Computed values

- CN (Pnnm), Ga substituting for C, 1 in 32: DSH theoretical largest energy gap near the Fermi level 3.219 eV, theoretical ε(lowest unoccupied) − ε(highest occupied) 1.753 eV, net spin magnetization integrated over the cell 1 μ_B, largest atomic spin magnetic moment 0.186 μ_B
- BaAgBiSe3 (P2_1/m, no. 11), (010) facet, film 8.5 angstroms in thickness: WC electron affinity 3.33 eV
- rock-salt KCl: DFT (r2SCAN) polycrystalline longitudinal elastic wave velocity v_l 4.077 km s⁻¹, speed of sound (shear waves, polycrystal) 2.288 km s⁻¹, Debye temperature derived from elastic moduli 240.9 K; vs lab value: longitudinal speed of sound = 4.09 km/s, transverse speed of sound = 2.18 km/s (sylvite, isotropic polycrystal average), Debye temperature = 227 K (from elastic constants)
- RuIr3 (R-3m, no. 166): rMS-RPBEl DOS within ~0.2 eV of E_F 0.898 states/eV per atom, avg. Fermi velocity v_F 6.580 10⁵ m/s
- Mg2Cr2O7 (C2/m): HSEsol total magnetic moment per atom 0.18 Bohr magnetons per atom
- Ti4In3 (P6_3/m, no. 176): vdW-DF3-opt1 DOS within ~0.4 eV of E_F 1.087 states/eV per atom
- MoIr2Co (I4/mmm, no. 139), (100) facet, film 7.6 angstroms in thickness: mBEEF work function φ 5.09 eV
- LuLaO2 (R-3m), neutral O vacancy, 28-atom cell: DFT (LDA) DOS within ~0.4 eV of E_F 0.312 states/eV per atom
- Nb2SnTe6 (C2/m, no. 12): rVV10 ΔE_f -0.28 eV atom⁻¹
- monoclinic InTaO4, substitutional Zn impurity at the In site, x_Zn = 25%: OFR2 theoretical largest energy gap near the Fermi level 3.714 eV, theoretical ε(lowest unoccupied) − ε(highest occupied) 0.000 eV
- RbLiBr2 (P4/nmm, no. 129), (001) facet, film 9.6 angstroms in thickness: hybrid DFT (HSE06) theoretical minimum vertical band gap 5.411 eV
- SrAg4 (I4/mmm), (100) surface, 8.6 Å film: r2SCAN+SOC (remark: doubtful) DOS within ~0.2 eV of E_F 0.400 states/eV per atom
- beta-Li3TaO4 (C2/c), Pt substituting for Li (site 3 of 3), 1 in 12: r2SCAN+rVV10 (remark: doubtful: it includes the strain energy of another functional's geometry) ΔE_sub 6.91 eV
- BaSe3 (Cmcm, no. 63), (001) facet, film 11.7 angstroms in thickness: DFT (r2SCAN) theoretical E_g 0.84 eV; vs lab value: bulk BaSe3 (P-421m): band gap = 1.6 eV (powder, optical absorption edge)
- Al5As3Sb2 (Imm2, no. 44), (010) facet, film 10.4 angstroms in thickness: optPBE-vdW ionization energy 5.25 eV
- Ni2CuAl4 (R-3m, no. 166), (10-11) facet, film 10.4 angstroms in thickness: DFT (r2SCAN) work function φ 4.37 eV
- Zr6C2N (P4_2/mnm, no. 136), (100) facet, film 10.8 angstroms in thickness: DFT (r2SCAN) work function φ 2.97 eV
- orthorhombic BeSiN2, substitutional W impurity at the Si site, substituted fraction x = 1/16: hybrid DFT (HSE06) a-axis length 5.005 Å, length of lattice vector b 5.765 Å, cell length c 4.663 Å, ⟨d_NN⟩ (dopant site, 4-fold coordination) 1.964 Å, relative change in mean atomic volume 1.530 %
- InGa2Al5N8 (P3m1, no. 156), neutral N vacancy (site 7 of 8), calculated in a cell of 64 atoms: DFT (r2SCAN) mean outward NN displacement Δr around the defect 0.039 Å, max. displacement of host atoms 0.109 Å
- SrFe2Se4 (I4/m, no. 87): DFT (r2SCAN) DOS within ~0.4 eV of E_F 0.487 states/eV per atom, spin polarization around the Fermi energy 56.75 %, largest atomic spin magnetic moment 2.839 μ_B
- HfTaTi2Se8 (Cm, no. 8): r2SCAN+D3(BJ) ΔE_f -1.26 eV atom⁻¹
- Hf2NiGe2 (C2/m, no. 12), (001) facet, film 8.5 angstroms in thickness: hybrid DFT (HSE06) DOS within ~0.2 eV of E_F 0.703 states/eV per atom
- MnFePd3Ni3 (P4mm, no. 99), neutral Pd-on-Fe antisite, calculated in a cell of 32 atoms: DFT (r2SCAN) mean outward NN displacement Δr around the defect 0.051 Å, max. displacement of host atoms 0.128 Å
- Au3Ag2 (I4/mmm, no. 139): DFT (r2SCAN) DOS within ~0.4 eV of E_F 0.238 states/eV per atom
- TaSn2S4Se2 (P-3m1, no. 164), substitutional Ga impurity at the Sn site, substituted fraction x = 1/8: rVV10 ΔE_sub 0.08 eV
- PdPtNi3 (Pm, no. 6): DFT (r2SCAN) D_calc 12.52 g cm⁻³, mean nearest-neighbor separation 2.502 Å, a-axis length 6.340 Å, length of lattice vector b 2.668 Å, cell length c 7.710 Å, conventional-cell β 103.7 deg
- CsRb2Ag3As2 (R-3m, no. 166): hybrid DFT (HSE06) theoretical largest energy gap near the Fermi level 1.883 eV, theoretical ε(lowest unoccupied) − ε(highest occupied) 1.883 eV
- Ta5WAl2C4 (P-3m1, no. 164), neutral W vacancy, calculated in a cell of 48 atoms: HSE12s DOS within ~0.4 eV of E_F 0.208 states/eV per atom
- Fe2Co2Pd3Ni (P2/m, no. 10): DFT (r2SCAN) DOS within ~0.4 eV of E_F 0.669 states/eV per atom, spin polarization around the Fermi energy -62.16 %, largest atomic spin magnetic moment 3.250 μ_B
- BaTiV2O8 (P-3m1): hybrid DFT (HSE06) theoretical E_g 3.83 eV
- Nb5WC2N4 (P3m1, no. 156): DFT (PBEsol) DOS within ~0.4 eV of E_F 0.290 states/eV per atom
- Ir4Al (I4/m, no. 87): SevenNet-l3i5 (machine-learned potential) Hill shear modulus 103.1 GPa, isotropic Young's modulus in the Voigt–Reuss–Hill (VRH) scheme 279.5 GPa, elastic tensor component C11 417.2 GPa, elastic tensor component C12 267.7 GPa, elastic tensor component C13 281.9 GPa, elastic tensor component C33 401.3 GPa